DFT results

Compound, Space group, System, Theory, Remark, Atomic volume [Å³/atom], lab value
β-H₂NiO₂, -, external pressure of 1 GPa, LDA+U, -, 7.0, "H2NiO2 (P-3m1) at ambient pressure: volume 7.80 Å³/atom (293 K, diffraction)"
ErHfNi₄, No. 164, -, DFT-PBE, -, 14.4, -
CuInO₂, No. 156, -2.25% biaxial strain parallel to (0001), MACE-MPA-0 (machine-learned potential), -, 14.2, unstrained CuInO2 (R-3m): volume 13.60 Å³/atom (diffraction)
ordered Ga₂.₅Al₂.₅C₃N, No. 156, -, MACE-MPA-0 (machine-learned potential), -, 11.9, -
CrTiCN, No. 8, -1.2% biaxial strain parallel to (001), MACE-MPA-0 (machine-learned potential), -, 8.6, -
HgIn, No. 166, -, DFT-PBE, -, 27.2, volume 24.34 Å³/atom (diffraction)
ordered Ga₀.₂Al₀.₈As, No. 8, -2% uniaxial strain parallel to [001], PET-MAD-S 1.6+D3(BJ) (machine-learned potential), -, 22.3, -
La2ScAlO6, I4/m, -2% uniaxial strain along [100], MACE-MPA-0 (machine-learned potential), -, 12.1, -
Cu₃PTe₄, No. 121, -1% biaxial strain parallel to (100), DFT-PBEsol, -, 24.8, -
calcite-type AlBO₃, -, -1.5% biaxial strain parallel to (0001), PET-OMat-S (machine-learned potential), -, 8.0, unstrained AlBO3 (R-3c): volume 7.91 Å³/atom (diffraction)
HfSiC2, P63mc, -, SevenNet-0 (machine-learned potential), -, 13.0, -
ordered Ba₀.₅Ca₀.₅TiO₃, No. 44, -2% uniaxial strain parallel to [100], DFT-PBE, -, 12.5, -
In₂AlN₃, No. 119, -, DFT-r2SCAN, -, 13.7, -
RbAgCuBr₄, No. 131, -2% biaxial strain parallel to (100), RPBE, -, 36.4, -
MnVO4, Cmmm, -, DFT-PBEsol, doubtful, 9.4, -
BaFe2PbO6, P4/mmm, -, MACE-MPA-0 (machine-learned potential), -, 12.8, -
Ba₂SnPbO₆, No. 225, +1% biaxial strain parallel to (001), DFT-PBE, -, 15.7, -
ordered FeSn₀.₂₅Ge₁.₇₅, No. 38, +1% biaxial strain parallel to (100), DFT-PBEsol, -, 14.6, -
Sn₂CGe, No. 31, external pressure of 3 GPa, PET-OMat-S (machine-learned potential), -, 21.4, -
LaTiNO2, I212121, -, DFT-PBEsol, -, 12.1, -
W2SSe3, P21/m, -, r²SCAN+D3(BJ), -, 19.9, -
PbSnTe3, R3m, -, DFT (LDA), -, 30.9, -
Ni3Pb2S2, R-3m, -, DFT (LDA), -, 16.5, volume 17.51 Å³/atom (diffraction)
RuFe₂Pd, No. 123, -0.8% biaxial strain parallel to (001), DFT-PBE, doubtful, 13.5, -
half-Heusler TiCoSb, -, -2.4% uniaxial strain parallel to [110], DFT-PBEsol, -, 16.3, -
CuFeZr₂O₆, No. 146, -, DFT-PBE, -, 12.0, -
RuSbS, No. 14, -, optB88-vdW, -, 19.3, -
Li₂Fe₃TeO₈, No. 186, +2.25% biaxial strain parallel to (0001), DFT-r2SCAN, -, 10.8, -
CoAuSn₈, No. 21, -1% uniaxial strain parallel to [100], DFT-PBE, -, 24.9, -
SiC, No. 187, -, GFN1-xTB (tight binding), -, 9.8, SiC (R3m): volume 10.35 Å³/atom (diffraction)
ordered PbS₀.₅Se₀.₅, No. 38, -, rev-vdW-DF2, -, 27.4, -
Cu, No. 139, -, EAM (force field), -, 11.8, Cu (Fm-3m): volume 11.81 Å³/atom (diffraction)